DFT results

Pt3Te4 in R-3m, on the lattice of Pb3Te4
functional: vdW-DF-cx
theoretical bandgap energy: 0.00 eV
measured: unstrained Pt3Te4 (trigonal layered mitrofanovite, R-3m): band gap = 0 eV (metallic, no gap)

BeOsSi in I4mm
functional: r²SCAN
formation enthalpy: -0.52 eV/atom

IrPtAg2Al4 in P4mm, uniaxial strain ε = +1.5% along [100]
functional: GGA-PBEsol
electronic density of states near the Fermi level (within about 0.2 eV): 0.300 states/eV per atom
energy relative to the unstrained structure: 1.201 meV atom⁻¹
uniaxial tensile stress (negative in compression): 1.293 GPa

Sr3Hf2Se7 in I4/mmm, lattice parameters set to Ba3Hf2Se7 values
functional: r²SCAN
theoretical bandgap energy: 0.62 eV

Hf2FePdP2 in P-4m2
functional: DFT-LDA
formation enthalpy: -0.92 eV/atom

Rb2MoWCl12 in R-3m, +4.5% isotropic strain within the (0001) plane
functional: GGA-PBEsol
spin polarisation in the vicinity of the Fermi level: 67.82 %
largest local spin magnetic moment μ_spin: 1.057 μ_B
energy relative to the unstrained structure: 4.361 meV atom⁻¹
average in-plane stress (tensile positive): 0.522 GPa

CrV2S4 in P-1
functional: r²SCAN
remark: doubtful
magnetization M: 0.00 Bohr magnetons per atom

CoPtSi in P4/nmm, -0.75% uniaxial strain along [001]
functional: r²SCAN
theoretical bandgap energy: 0.00 eV